Calculated properties

Formula & Space group & System & Functional & Remark & Result & observed \\
\hline
C$_5$Si & P3m1, No. 156 & biaxial ε$_∥$ = -1.5%, (0001) plane & PET-OMat-S (machine-learned potential) & - & atomic volume 7.1 Å³ per atom & - \\
CaMn2Sb2 & P-3m1 & at 2 GPa & HSEsol & - & largest single-site spin moment (m$_{max}$) 4.263 μ_B & CaMn2Sb2 (P-3m1): ordered moment = 3.38 μB (for Mn, by neutron diffraction, on a powder, where another study found 2.8 μB) \\
MoNiPt & Imm2, No. 44 & - & LDA & - & E$_f$ -0.29 eV atom⁻¹ & - \\
ThMn2Si2 & I4/mmm & - & AM05 & not the ground state; doubtful: it includes the strain energy of another functional's geometry & E$_f$ -0.67 eV atom⁻¹ & - \\
As$_2$Ba$_2$Ca & Cmc2$_1$, No. 36 & - & PBEsol & - & E$_f$ -1.15 eV atom⁻¹ & - \\
Cd$_2$MgO$_6$Sn$_3$ & P4mm, No. 99 & at p = 3 GPa & optB88-vdW & - & electron effective mass m* 1.36 m_e & - \\
O$_2$Sn & P4$_2$/mnm, No. 136 & same cell size and shape as TiO$_2$ & GW (G₀W₀@LDA) & - & theoretical minimum vertical band gap 5.269 eV & unstrained O2Sn (tetragonal, P42/mnm): band gap = 3.6 eV \\
Na2ZnCoF7 & Ima2 & - & PBE+U & - & E$_f$ -2.64 eV atom⁻¹ & - \\
C$_2$Hf$_3$Mo$_3$N$_4$ & P3m1, No. 156 & biaxial ε$_∥$ = -0.75%, (11-20) plane & PET-MAD-S 1.6 (machine-learned potential) & - & total energy per atom referenced to zero strain 2.421 meV per atom; half-trace of the in-plane stress tensor (compression negative) -4.474 GPa & - \\
CrNbO$_4$ & I-4m2, No. 119 & biaxial ε$_∥$ = +3%, (001) plane & PBEsol & - & atomic volume 12.2 Å³ per atom & - \\
CaF2-type CoSi$_2$ & - & - & PET-OMat-S (machine-learned potential) & - & atomic volume 12.8 Å³ per atom & volume = 12.87 Å³/atom (diffraction) \\
CoRu$_3$Si$_4$ & Pm, No. 6 & - & LDA & doubtful: it includes the strain energy of another functional's geometry & E$_f$ -0.57 eV atom⁻¹ & - \\
FeMnNi$_2$ & Cmmm, No. 65 & - & PBEsol & - & average DOS within approximately ±0.4 eV of the Fermi level 1.044 states/eV per atom; largest single-site spin moment (m$_{max}$) 2.803 μ_B & - \\
Ca$_2$Co$_8$Nb$_3$Ni$_6$ & R-3m, No. 166 & - & PBE & - & a-axis lattice constant 8.642 Å; lattice constant c 12.52 Å & - \\
FeAs & P63/mmc & - & MACE-MPA-0 (machine-learned potential) & not the ground state; without LO-TO splitting & ω$_{max}$(Γ) 236 cm^-1 & - \\
CdPbSeTe & Pmm2, No. 25 & same cell size and shape as CdHgSeTe & PBE & - & minimum optical phonon frequency ω$_{min}$ at the Γ point (imaginary modes negative) -30.71 cm^-1 & - \\